According to TPSS, LaYO3 [P3m1] (+1.2% biaxial strain in the (0001) plane) (remark: doubtful) has a harmonic average of the effective mass of holes over crystal directions of 1.191 m_0.
According to PET-OMAD-S (machine-learned potential), YSc3In3N7 [R3m, no. 160] has a cell volume per atom of 12.2 Å3/atom.
At the PBEsol level, Mg3HgSeTe3 [R3m] shows a cell volume per atom of 31.9 Å3/atom.
At the PET-MAD-S 1.6 (machine-learned potential) level, LuYAl2O6 [R32, no. 155] (ε_biax = +1% in the (10-10) plane) (remark: doubtful: the cells may differ in a second way, such as a distortion that only some of them made, so their differences needn't come from the stated change) shows an energy relative to the unstrained structure of -0.154 meV/atom and an average of the two in-plane principal stresses (tension taken as positive) of 2.373 GPa.
At the PET-OMAD-S (machine-learned potential) level, TaVSi4 [P2, no. 3] (ε_biax = +2% in the (100) plane) shows an energy relative to the unstrained structure of 13.48 meV/atom and an average of the two in-plane principal stresses (tension taken as positive) of 7.750 GPa.
According to GW (G0W0@PBE), ordered Sc0.5Ga0.5N [R-3m, no. 166] has a calculated VBM–CBM gap of 2.59 eV.
According to PET-OMAD-S (machine-learned potential), ordered In0.75Ga0.25As0.25Sb0.75 [Pmm2, no. 25] has a lowest zone-centre optic mode frequency (negative when imaginary) of 37.74 cm⁻¹.
At the PET-OMat-S (machine-learned potential) level, Au4CoAgSn6 [P3m1, no. 156] shows an E_form of -0.13 eV per atom.
At the r²SCAN level, Zr3Si3N8 [C2, no. 5] shows a calculated VBM–CBM gap of 1.94 eV.
Experimentally, AgGaO2 (Pna21) has a volume of 13.59 Å³/atom (293 K, diffraction). At the PET-OMAD-S (machine-learned potential) level, 2H-AgGaO2 shows a cell volume per atom of 11.9 Å3/atom.
When AgBr (Fm-3m) is measured, the formation enthalpy is -100 kJ/mol (at 298 K, from a thermochemical table). According to WC, rock-salt AgBr [Fm-3m] has an E_form of -0.37 eV per atom.
At the r²SCAN+D3(BJ) level, AsCl3 [P2_12_12_1, no. 19] (uniaxial [001] strain of -3%, laterally clamped) shows an average nearest-neighbor distance ⟨dNN⟩ of 2.190 Å, a shortest Cl–neighbor distance in the first coordination shell of 2.185 Å and a first-shell Cl bond distance (max.) of 2.199 Å.
At the r²SCAN level, TaSi2C3 [P3m1] (-2.4% biaxial strain in the (0001) plane, other dimensions held) shows an electronic density of states near the Fermi level (within about 0.4 eV) of 0.198 states/eV per atom, an energy relative to the unstrained structure of 23.38 meV/atom and an average of the two in-plane principal stresses (tension taken as positive) of -13.99 GPa.
According to r²SCAN, NaLaHf2O6 [Fm-3m, no. 225] (at 12 GPa) has a B0 of 231 GPa.
At the r²SCAN level, Fe2CoPd [Pmmm, no. 47] shows a magnetization M of 2.01 μ_B/atom.
According to HSE06@PBE, SnGe2Te3 [C2/m, no. 12] has a calculated direct gap Eg,dir of 0.609 eV.
At the r²SCAN level, Mn2PBr [R3m] (at 6 GPa) shows a magnetization M of 0.40 μ_B/atom.
According to revPBE, TiSiO4 [Cmmm, no. 65] (+3% uniaxial strain parallel to [001]) has an energy relative to the unstrained structure of 10.23 meV/atom and an axial stress under uniaxial loading (tensile positive) of 11.31 GPa.
According to r²SCAN, CuInS2 [P3m1, no. 156] (remark: doubtful: it includes the strain energy of another functional's geometry) has an energy per atom referenced to the I-42d structure of 83.35 meV/atom.
According to LDA, Nb2CSi [R-3m, no. 166] has an electronic density of states near the Fermi level (within about 0.2 eV) of 0.636 states/eV per atom and an average Fermi velocity of 4.436 10⁵ m/s.
At the r²SCAN level, SrCaTe2 [P4/mmm] shows a harmonic average of the effective mass of holes over crystal directions of 0.365 m_0, a polycrystalline shear modulus in the Voigt-Reuss-Hill approximation of 24.07 GPa, an aggregate Young's modulus Y (VRH) of 59.40 GPa, a c11 of 67.56 GPa and a c12 of 31.31 GPa.
According to PET-OMAD-S (machine-learned potential), Ag3Cu3Sn2 [Pm, no. 6] (ε_biax = +0.75% in the (001) plane) has a cell volume per atom of 16.1 Å3/atom.
At the PBEsol level, HfZn2Ge [P4/mmm, no. 123] shows a cell volume per atom of 15.8 Å3/atom.
According to PBEsol+SOC, a 2D slab of Sb2SeTe2 (remark: doubtful) has an ionization potential (IP) of 5.37 eV.